{"formula": "Li5MgPd3GeSb2", "sg": "Imm2", "xc": "r2SCAN+rVV10", "calculated energy gap [eV]": 0.00}
{"formula": "hexagonal LiNbTe₂", "sg": "P6₃/mmc, no. 194", "xc": "r2SCAN", "net spin moment [Bohr magnetons per atom]": 0.00}
{"formula": "KBa3Mn6Ga2As8", "sg": "P-3m1", "xc": "r2SCAN", "maximum on-site magnetic moment [μB]": 4.06, "spontaneous magnetization [T]": 0.00, "absolute DOS spin polarization at E_F [%]": 0.00, "energy change from FM to the most stable non-FM ordering [meV per magnetic atom]": -207}
{"formula": "monoclinic BiO₄Ta", "sg": "C2/c, no. 15", "xc": "r2SCANh, of the electrons alone, at long wavelengths", "birefringence δ": 0.122, "refractive index (RI)": 2.331}
{"formula": "monoclinic Al₃Be₂Mn₂Rh₅Se₁₆", "sg": "P2/m, no. 10", "xc": "r2SCAN", "maximum on-site magnetic moment [μB]": 4.15, "spontaneous magnetization [T]": 0.00, "energy change from FM to the most stable non-FM ordering [meV per magnetic atom]": -26}
{"formula": "Ta3WNi4B4", "sg": "Pmn21", "xc": "r2SCAN", "bulk elastic modulus [GPa]": 301}
{"formula": "rhombohedral AsSn", "sg": "R3m, no. 160", "xc": "r2SCAN+rVV10", "atomic volume [Å³/atom]": 28.9}
{"formula": "orthorhombic Pd₂Si", "sg": "Pnma, no. 62", "xc": "r2SCAN", "atomic volume [Å³/atom]": 14.2, "experimental value": "Pd2Si (P-62m): volume 13.94 Å³/atom (diffraction)"}